Benchmark for MnFe2O4 (Fd-3m)

Volume: calculated: PBEsol 9.611 Å³/atom; rigid-ion Morse (force field) 10.79 Å³/atom; MACE-MPA-0 (machine-learned potential) 11.81 Å³/atom; SevenNet-l3i5 (machine-learned potential) 11.64 Å³/atom | measured: 10.96 Å³/atom (diffraction)
Net moment: calculated: RPBE 1 μB/atom; PBEsol 1 μB/atom; WC 1 μB/atom; r2SCAN 1.588 μB/atom; PBE 0.999 μB/atom; PW91 1 μB/atom | measured: 0.659 μB (saturation moment per atom, spinel, polycrystal, 4.1 K, slowly cooled and annealed)
Density: calculated: PBEsol 5.692 g/cm³ | measured: 5 g/cm³ (spinel, X-ray density); 4.99 g/cm³ (jacobsite, spinel, 298 K, X-ray diffraction)
Formation energy: calculated: PBEsol -1.335 eV/atom | measured: -1226 kJ/mol, or -1.815 eV/atom (formation enthalpy, cubic, 298 K); -1230 kJ/mol, or -1.82 eV/atom (formation enthalpy, 298 K, thermochemical tables)
Lattice constant a: calculated: PBEsol 8.134 Å | measured: 8.499 Å (jacobsite, spinel, 298 K, X-ray diffraction); 8.457 Å (spinel)